Computed values

Co₄FeV₃ (No. 139) / MACE-MPA-0 (machine-learned potential) / formation energy: -0.11 eV per atom
SnGe2STe2 (Imm2) / DFT (PBEsol) / formation energy: -0.16 eV per atom
NiRu₂GeSi₂ (No. 123) / HSE06 hybrid DFT / formation energy: -0.50 eV per atom
In3Ga3S2Te4 (Cm) / r2SCAN meta-GGA (remark: doubtful: it includes the strain energy of another functional's geometry) / formation energy: -0.48 eV per atom
zircon-type erbium orthophosphate / r2SCAN meta-GGA (remark: doubtful: it includes the strain energy of another functional's geometry) / formation energy: -3.21 eV per atom [lab value: formation enthalpy -1985 kJ/mol, or -3.429 eV/atom (powder, 298 K, oxide-melt drop solution calorimetry)]
Al₃GaInSb₅ (No. 160), R3m configuration, 7% heteroatomic pairs / r2SCAN meta-GGA / formation energy: -0.23 eV per atom
HfNb3Co8Ru4 (Pm-3m) / HSE06 hybrid DFT (remark: doubtful: it includes the strain energy of another functional's geometry) / formation energy: -0.18 eV per atom
Ir₂TaYSb₂ (No. 31) / PET-MAD-S 1.6 (machine-learned potential) / formation energy: -0.84 eV per atom
Pb₂SrBr₆ (No. 166) / rev-vdW-DF2 (remark: doubtful: it includes the strain energy of another functional's geometry) / formation energy: -1.55 eV per atom
HfZr4In (P4/mmm) / rMS-RPBEl / formation energy: -0.11 eV per atom
Al₂In₃AsSb₄ (No. 44) / rev-vdW-DF2 (remark: doubtful: it includes the strain energy of another functional's geometry) / formation energy: -0.14 eV per atom
HgSr₂Ge (No. 123), P4/mmm configuration, 67% heteroatomic pairs / r2SCAN meta-GGA / formation energy: -0.59 eV per atom
HgZnTe2 (P3m1) / DFT-LDA / formation energy: -0.16 eV per atom
CaGe₄O₉ (No. 5) / MACE-MPA-0 (machine-learned potential) / formation energy: -2.05 eV per atom
CdAgCuSiSe₂Te₂ (No. 39) / r2SCAN meta-GGA / formation energy: -0.32 eV per atom
Ni₂PdSc₃ (No. 123) / MACE-MPA-0 (machine-learned potential) / formation energy: -0.64 eV per atom
Al₂NiCuCo₄ (No. 65) / DFT-LDA (remark: doubtful: it includes the strain energy of another functional's geometry) / formation energy: -0.18 eV per atom
AgPd₂Mg (No. 216) / optB88-vdW / formation energy: -0.40 eV per atom
CdZnPbSe4 (I-4) / HSE06 hybrid DFT / formation energy: -0.49 eV per atom
HgKPS₄ (No. 82) / PET-MAD-S 1.6+D3(BJ) (machine-learned potential) (remark: doubtful: it relaxed to a cell whose proportions differ from the given one's by over 8%) / formation energy: -0.63 eV per atom
Cu₂RhIrMo₄ (No. 123) / HSE06 hybrid DFT / formation energy: 0.14 eV per atom
InK₂H₅ (No. 123) / r2SCAN meta-GGA / formation energy: -0.12 eV per atom
BaSr2CdTe4 (P2/m) / MACE-MPA-0 (machine-learned potential) / formation energy: -1.34 eV per atom
InSc₃O (No. 221) / MACE-MPA-0 (machine-learned potential) / formation energy: -1.54 eV per atom